Simulation summary

Calculations on SrAg2GaAl in Imm2 with r2SCAN (remark: metallic, and in good metals electrons carry most of the heat) yield a bulk over shear modulus of 3.19, a longitudinal sound speed of 3.84 km/s, a transverse sound speed of 1.80 km/s, a mean sound speed of 2.03 km/s, a Debye temperature of 215 K and a minimum lattice thermal conductivity of 0.53 W/(m K).

Calculations on tetragonal MgCu₄Zn₂ in I4/mmm with r2SCAN (remark: metallic, and in good metals electrons carry most of the heat) yield a bulk over shear modulus of 3.31, a longitudinal sound speed of 4.69 km/s, a transverse sound speed of 2.18 km/s, a mean sound speed of 2.45 km/s, a Debye temperature of 307 K and a minimum lattice thermal conductivity of 0.89 W/(m K).

Calculations on tetragonal TbFe₂B₂ in I4/mmm with r2SCAN (remark: metallic, and in good metals electrons carry most of the heat) yield a bulk over shear modulus of 2.04, a longitudinal sound speed of 5.31 km/s, a transverse sound speed of 2.89 km/s, a mean sound speed of 3.23 km/s, a Debye temperature of 419 K and a minimum lattice thermal conductivity of 1.2 W/(m K).

With r2SCAN, we obtain for rhombohedral Sr₃GeN₃ in R3̄ a bulk over shear modulus of 1.65, a longitudinal sound speed of 5.16 km/s, a transverse sound speed of 2.99 km/s, a mean sound speed of 3.32 km/s, a Debye temperature of 371 K and a minimum lattice thermal conductivity of 0.87 W/(m K).

Calculations on tetragonal Ca₃Pd₂Pt in P4/mmm with r2SCAN (remark: metallic, and in good metals electrons carry most of the heat) yield a bulk over shear modulus of 2.59, a longitudinal sound speed of 3.83 km/s, a transverse sound speed of 1.93 km/s, a mean sound speed of 2.17 km/s, a Debye temperature of 233 K and a minimum lattice thermal conductivity of 0.56 W/(m K).

With r2SCAN, we obtain for monoclinic HgCd₅O₆ in C2/m a bulk over shear modulus of 3.89, a longitudinal sound speed of 4.67 km/s, a transverse sound speed of 2.04 km/s, a mean sound speed of 2.31 km/s, a Debye temperature of 290 K and a minimum lattice thermal conductivity of 0.87 W/(m K).

Calculations on monoclinic Ba₂Mn₃(SeO₃)₆ in P2₁/c with r2SCAN+U yield a bulk over shear modulus of 1.86, a longitudinal sound speed of 4.28 km/s, a transverse sound speed of 2.40 km/s, a mean sound speed of 2.67 km/s, a Debye temperature of 320 K and a minimum lattice thermal conductivity of 0.82 W/(m K).

Calculations on tetragonal CaMnIrGe₂ in I4̄m2 with r2SCAN (remark: metallic, and in good metals electrons carry most of the heat) yield a bulk over shear modulus of 1.85, a longitudinal sound speed of 4.69 km/s, a transverse sound speed of 2.63 km/s, a mean sound speed of 2.93 km/s, a Debye temperature of 333 K and a minimum lattice thermal conductivity of 0.81 W/(m K).

Calculations on hexagonal Y₃Ir₂AgIn₃ in P6̄2m with r2SCAN (remark: metallic, and in good metals electrons carry most of the heat) yield a bulk over shear modulus of 2.74, a longitudinal sound speed of 4.03 km/s, a transverse sound speed of 2.00 km/s, a mean sound speed of 2.24 km/s, a Debye temperature of 239 K and a minimum lattice thermal conductivity of 0.57 W/(m K).

Calculations on tetragonal Ti₅Mn₃ in P4/mmm with r2SCAN (remark: metallic, and in good metals electrons carry most of the heat) yield a bulk over shear modulus of 3.15, a longitudinal sound speed of 5.46 km/s, a transverse sound speed of 2.58 km/s, a mean sound speed of 2.90 km/s, a Debye temperature of 355 K and a minimum lattice thermal conductivity of 1.0 W/(m K).

With r2SCAN+rVV10, we obtain for beta-GaS in P63/mmc a bulk over shear modulus of 1.61, a longitudinal sound speed of 4.06 km/s, a transverse sound speed of 2.37 km/s, a mean sound speed of 2.63 km/s, a Debye temperature of 281 K and a minimum lattice thermal conductivity of 0.63 W/(m K). As measured, it has a Debye temperature of 215 K (hexagonal).

With r2SCAN+rVV10, we obtain for C18H20N4O4 in P1 a bulk over shear modulus of 2.57, a longitudinal sound speed of 4.06 km/s, a transverse sound speed of 2.06 km/s, a mean sound speed of 2.31 km/s, a Debye temperature of 333 K and a minimum lattice thermal conductivity of 1.1 W/(m K).

With r2SCAN, we obtain for rhombohedral Ag₃Sc₃HfSe₈ in R3̄m a bulk over shear modulus of 3.50, a longitudinal sound speed of 3.65 km/s, a transverse sound speed of 1.66 km/s, a mean sound speed of 1.87 km/s, a Debye temperature of 195 K and a minimum lattice thermal conductivity of 0.48 W/(m K).

With r2SCAN, we obtain for C15 TaCo₂ (remark: metallic, and in good metals electrons carry most of the heat) a bulk over shear modulus of 2.26, a longitudinal sound speed of 5.31 km/s, a transverse sound speed of 2.80 km/s, a mean sound speed of 3.13 km/s, a Debye temperature of 398 K and a minimum lattice thermal conductivity of 1.1 W/(m K).

With r2SCAN, we obtain for cubic PdPtIn₂ in Fm3̄m (remark: metallic, and in good metals electrons carry most of the heat) a bulk over shear modulus of 4.68, a longitudinal sound speed of 3.89 km/s, a transverse sound speed of 1.59 km/s, a mean sound speed of 1.80 km/s, a Debye temperature of 206 K and a minimum lattice thermal conductivity of 0.58 W/(m K).

Calculations on orthorhombic Ag₂Te in P2₁2₁2₁ with r2SCAN yield a bulk over shear modulus of 3.01, a longitudinal sound speed of 2.98 km/s, a transverse sound speed of 1.43 km/s, a mean sound speed of 1.61 km/s, a Debye temperature of 168 K and a minimum lattice thermal conductivity of 0.40 W/(m K). In experiments on Ag2Te (P21/c), the mean speed of sound is 1.36 km/s (polycrystal, 98% dense, average of measured longitudinal and transverse speeds). In experiments on Ag2Te (α, monoclinic, P21/c), the Debye temperature is 150 K (80 K).

With r2SCAN, we obtain for CaScPd6 in P4/mmm (remark: metallic, and in good metals electrons carry most of the heat) a bulk over shear modulus of 3.09, a longitudinal sound speed of 4.46 km/s, a transverse sound speed of 2.12 km/s, a mean sound speed of 2.39 km/s, a Debye temperature of 280 K and a minimum lattice thermal conductivity of 0.75 W/(m K).

With r2SCAN, we obtain for CdBeO2 in Pna21 a bulk over shear modulus of 2.50, a longitudinal sound speed of 6.26 km/s, a transverse sound speed of 3.20 km/s, a mean sound speed of 3.58 km/s, a Debye temperature of 487 K and a minimum lattice thermal conductivity of 1.5 W/(m K).

With r2SCAN, we obtain for tetragonal ScNi₅As in P4/mmm (remark: metallic, and in good metals electrons carry most of the heat) a bulk over shear modulus of 2.46, a longitudinal sound speed of 5.76 km/s, a transverse sound speed of 2.96 km/s, a mean sound speed of 3.32 km/s, a Debye temperature of 423 K and a minimum lattice thermal conductivity of 1.2 W/(m K).

With r2SCAN, we obtain for tetragonal Sr₂CaPt₂ in P4/mbm (remark: metallic, and in good metals electrons carry most of the heat) a bulk over shear modulus of 1.92, a longitudinal sound speed of 3.42 km/s, a transverse sound speed of 1.90 km/s, a mean sound speed of 2.11 km/s, a Debye temperature of 209 K and a minimum lattice thermal conductivity of 0.44 W/(m K).

Calculations on rhombohedral HgCd₄Se₅ in R3m with r2SCAN+rVV10 yield a bulk over shear modulus of 3.83, a longitudinal sound speed of 3.45 km/s, a transverse sound speed of 1.52 km/s, a mean sound speed of 1.72 km/s, a Debye temperature of 167 K and a minimum lattice thermal conductivity of 0.39 W/(m K).

With r2SCAN+rVV10, we obtain for PdGeSeS2 in C2/m a bulk over shear modulus of 2.14, a longitudinal sound speed of 3.09 km/s, a transverse sound speed of 1.66 km/s, a mean sound speed of 1.85 km/s, a Debye temperature of 196 K and a minimum lattice thermal conductivity of 0.45 W/(m K).

With r2SCAN, we obtain for tetragonal SmIr₂P₂ in P4/nmm (remark: metallic, and in good metals electrons carry most of the heat) a bulk over shear modulus of 2.33, a longitudinal sound speed of 5.08 km/s, a transverse sound speed of 2.65 km/s, a mean sound speed of 2.97 km/s, a Debye temperature of 348 K and a minimum lattice thermal conductivity of 0.90 W/(m K).

With r2SCAN, we obtain for Ta2NbWCo2 in Fmm2 (remark: metallic, and in good metals electrons carry most of the heat) a bulk over shear modulus of 2.63, a longitudinal sound speed of 5.18 km/s, a transverse sound speed of 2.61 km/s, a mean sound speed of 2.92 km/s, a Debye temperature of 353 K and a minimum lattice thermal conductivity of 0.95 W/(m K).

Calculations on monoclinic Ag₂CdP₂S₆ in C2/c with r2SCAN+rVV10 yield a bulk over shear modulus of 2.56, a longitudinal sound speed of 3.87 km/s, a transverse sound speed of 1.96 km/s, a mean sound speed of 2.20 km/s, a Debye temperature of 236 K and a minimum lattice thermal conductivity of 0.56 W/(m K).

Calculations on TiMnCoGe in F-43m with r2SCAN yield a bulk over shear modulus of 1.66, a longitudinal sound speed of 7.02 km/s, a transverse sound speed of 4.06 km/s, a mean sound speed of 4.50 km/s, a Debye temperature of 586 K and a minimum lattice thermal conductivity of 1.6 W/(m K).

Calculations on monoclinic Na₅P₃O₁₀ in C2/c with r2SCAN yield a bulk over shear modulus of 1.78, a longitudinal sound speed of 5.35 km/s, a transverse sound speed of 3.03 km/s, a mean sound speed of 3.37 km/s, a Debye temperature of 428 K and a minimum lattice thermal conductivity of 1.2 W/(m K).

Calculations on hexagonal La₆CuSb₂ in P6̄2m with r2SCAN+rVV10 (remark: metallic, and in good metals electrons carry most of the heat) yield a bulk over shear modulus of 1.95, a longitudinal sound speed of 3.41 km/s, a transverse sound speed of 1.89 km/s, a mean sound speed of 2.10 km/s, a Debye temperature of 198 K and a minimum lattice thermal conductivity of 0.40 W/(m K).

With r2SCAN, we obtain for tetragonal V₂PdPt in P4/mmm (remark: metallic, and in good metals electrons carry most of the heat) a bulk over shear modulus of 1.93, a longitudinal sound speed of 5.21 km/s, a transverse sound speed of 2.88 km/s, a mean sound speed of 3.21 km/s, a Debye temperature of 395 K and a minimum lattice thermal conductivity of 1.0 W/(m K).

Calculations on monoclinic C₄H₆O₆ in P2₁ with r2SCAN+rVV10 yield a bulk over shear modulus of 1.69, a longitudinal sound speed of 4.84 km/s, a transverse sound speed of 2.78 km/s, a mean sound speed of 3.09 km/s, a Debye temperature of 455 K and a minimum lattice thermal conductivity of 1.4 W/(m K).

Calculations on trigonal HgAsP in P3m1 with r2SCAN+rVV10 yield a bulk over shear modulus of 2.18, a longitudinal sound speed of 2.68 km/s, a transverse sound speed of 1.43 km/s, a mean sound speed of 1.59 km/s, a Debye temperature of 162 K and a minimum lattice thermal conductivity of 0.36 W/(m K).

With r2SCAN+rVV10, we obtain for ottemannite Sn2S3 in Pnma a bulk over shear modulus of 1.58, a longitudinal sound speed of 3.47 km/s, a transverse sound speed of 2.03 km/s, a mean sound speed of 2.25 km/s, a Debye temperature of 233 K and a minimum lattice thermal conductivity of 0.51 W/(m K).